First-principles data

HgCd2Se3 (space group Cc, monoclinic)
functional: HSE06
formation energy: -0.62 eV per atom

Ga3AlAs2Sb2 (space group Cmm2, orthorhombic)
functional: HSE06
calculated minimum direct band gap: 0.831 eV

TaW3N4 (space group Amm2, orthorhombic)
functional: HSE06
near-Fermi-level density of states (DOS, window half-width ≈ 0.2 eV): 0.371 states/eV per atom

CaFe2SiP (space group I4mm)
functional: PBEsol
mean atomic volume: 14.2 Å³/atom

Ta2O5 (space group Pmmn, orthorhombic), lattice parameters set to V2O5 values
functional: DD-RSH-CAM
calculated band-gap energy: 5.48 eV
observed: unstrained Ta2O5 (phase not stated): band gap 4.0 eV (approximate)

ZrPtSn (space group F-43m)
functional: PBEsol
lowest Γ-point phonon frequency excluding acoustic modes (imaginary reported as negative): 167.9 cm^-1
average κ_L at room temperature: 16.75 W m⁻¹ K⁻¹
average lattice thermal conductivity of the isotopically pure crystal at room temperature: 17.59 W m⁻¹ K⁻¹

Al4P2AsSb (space group R3m, rhombohedral)
functional: LDA
remark: doubtful: the gap is so narrow that the bands may be inverted
harmonic mean of the directional hole effective masses: 0.269 m₀

Ca3GeO (space group Imma, orthorhombic), biaxially strained by +1.5% in the (001) plane
functional: r²SCAN+D3(BJ)
mean atomic volume: 21.0 Å³/atom
observed: unstrained Ca3GeO (Pm-3m): volume 21.14 Å³/atom (diffraction)

CaY2SnO6 (space group R3, rhombohedral), biaxially strained by +1.5% in the (10-10) plane
functional: PBEsol
mean atomic volume: 14.0 Å³/atom

MgSn8 (space group I4/mmm, tetragonal)
functional: PBEsol
formation energy: -0.04 eV per atom

MgVCl6 (space group R-3)
functional: MACE-MPA-0 (machine-learned potential)
formation energy: -1.43 eV per atom

BaTiAs2O8 (space group P-3m1, trigonal)
functional: PBEsol
lowest Γ-point phonon frequency excluding acoustic modes (imaginary reported as negative): -92.78 cm^-1
average ε_∞: 3.928
n_∞ (orientational average): 1.982
Δn (n_e − n_o): -0.084

InAsO4 (space group I4_1/a, tetragonal)
functional: SevenNet-l3i5 (machine-learned potential)
mean atomic volume: 11.4 Å³/atom

RuPd3 (space group Pm-3m)
functional: HISS+SOC
mean atomic volume: 14.5 Å³/atom

CsLiSnBr4Cl2 (space group C2, monoclinic), biaxially strained by -3% in the (001) plane
functional: SG4
ΔE vs. the undeformed cell: 4.653 meV per atom
average of the two in-plane principal stresses (tension taken as positive): -0.689 GPa

GaAl3SbAs3 (space group P3m1, trigonal)
functional: HSE06
calculated band-gap energy: 0.71 eV